DFT (r2SCAN) gives chalcopyrite MgSiAs2 in I-42d a shear modulus of 32 GPa and an elastic modulus (E) of 83 GPa.
DFT (r2SCAN) gives FNZr in No. 14 a shear modulus of 66 GPa and an elastic modulus (E) of 173 GPa.
r2SCAN+U predicts that Cu3FeO12Ta3 in No. 148 has a shear modulus of 109 GPa and an elastic modulus (E) of 283 GPa.
r2SCAN+U predicts that Ba4FeO12Sb2Sr in No. 42 has a shear modulus of 61 GPa and an elastic modulus (E) of 149 GPa.
DFT (r2SCAN) predicts that Pb6Lu2O9 in Cccm has a shear modulus of 16 GPa and an elastic modulus (E) of 41 GPa.
DFT (PBEsol) gives N2RhTi4 in No. 139 a shear modulus of 99 GPa and an elastic modulus (E) of 259 GPa.
DFT (r2SCAN) predicts that C3N6Sc2 in No. 167 has a shear modulus of 32 GPa and an elastic modulus (E) of 85 GPa.
r2SCAN+rVV10 predicts that GeO5Sb2 in No. 36 has a shear modulus of 20 GPa and an elastic modulus (E) of 53 GPa.
r2SCAN+D4 predicts that AuSe in C2/m has a shear modulus of 11 GPa and an elastic modulus (E) of 30 GPa.
r2SCAN+rVV10 gives ScZrN2 in R-3m a shear modulus of 177 GPa and an elastic modulus (E) of 427 GPa.
DFT (r2SCAN) predicts that GeNb in No. 62 has a shear modulus of 52 GPa and an elastic modulus (E) of 138 GPa.
DFT (r2SCAN) gives Sn3W2O9 in P-1 a shear modulus of 10 GPa and an elastic modulus (E) of 25 GPa.
DFT (r2SCAN) gives AlB6LiY in No. 51 a shear modulus of 145 GPa and an elastic modulus (E) of 339 GPa.
r2SCAN+U predicts that CuCmO2 in No. 166 has a shear modulus of 28 GPa and an elastic modulus (E) of 77 GPa.
r2SCAN+rVV10 gives zincblende HgSe a shear modulus of 13 GPa and an elastic modulus (E) of 35 GPa. As measured, it has a shear modulus of 14.8 GPa (isotropic average of measured elastic constants).
DFT (r2SCAN) predicts that O9V4 in No. 62 has a shear modulus of 48 GPa and an elastic modulus (E) of 127 GPa.
r2SCAN+rVV10 gives Hf2KS6Sb in No. 12 a shear modulus of 19 GPa and an elastic modulus (E) of 46 GPa.
r2SCAN+rVV10 gives ZnSe in Amm2 a shear modulus of 25 GPa and an elastic modulus (E) of 65 GPa. As measured, ZnSe (F-43m) has a shear modulus of 29.1 GPa and a Young's modulus of 70.3 GPa (polycrystal, CVD material).
r2SCAN+rVV10 predicts that Al2GeSe in No. 122 has a shear modulus of 35 GPa and an elastic modulus (E) of 90 GPa.
DFT (r2SCAN) gives Li16Cu5Al11 in F-43m a shear modulus of 40 GPa and an elastic modulus (E) of 96 GPa.
r2SCAN+rVV10 predicts that In2Se3Sn in No. 164 has a shear modulus of 19 GPa and an elastic modulus (E) of 50 GPa.
DFT (r2SCAN) gives Mg2N6Ti3W in No. 160 a shear modulus of 183 GPa and an elastic modulus (E) of 445 GPa.
DFT (r2SCAN) predicts that AlRh3Zn2 in No. 65 has a shear modulus of 97 GPa and an elastic modulus (E) of 252 GPa.
r2SCAN+rVV10 predicts that Rb3LiBr4 in Pmmn has a shear modulus of 7 GPa and an elastic modulus (E) of 19 GPa.
DFT (r2SCAN) gives HfZr3O8 in I-42m a shear modulus of 67 GPa and an elastic modulus (E) of 180 GPa.
r2SCAN+rVV10 predicts that MgGa2Al4SiN8 in Pm has a shear modulus of 119 GPa and an elastic modulus (E) of 299 GPa.
DFT (r2SCAN) gives B1 CdS a shear modulus of 39 GPa and an elastic modulus (E) of 100 GPa. Measurements on CdS (hexagonal, P63mc) find a shear modulus of 15 GPa (293 K, polycrystal average from single-crystal data) and a Young's modulus of 42 GPa (293 K, polycrystal average from single-crystal data).
DFT (r2SCAN) predicts that BiCsSn in No. 186 has a shear modulus of 12 GPa and an elastic modulus (E) of 29 GPa.
r2SCAN+rVV10 gives ordered CdSe1.5S0.5 in No. 7 a shear modulus of 23 GPa and an elastic modulus (E) of 62 GPa.
r2SCAN+rVV10 gives BeOsSi in No. 107 a shear modulus of 211 GPa and an elastic modulus (E) of 498 GPa.
DFT (r2SCAN) predicts that B3CuS3Se in No. 12 has a shear modulus of 56 GPa and an elastic modulus (E) of 138 GPa.
r2SCAN+D4 gives HfTe in P4/nmm a shear modulus of 34 GPa and an elastic modulus (E) of 82 GPa.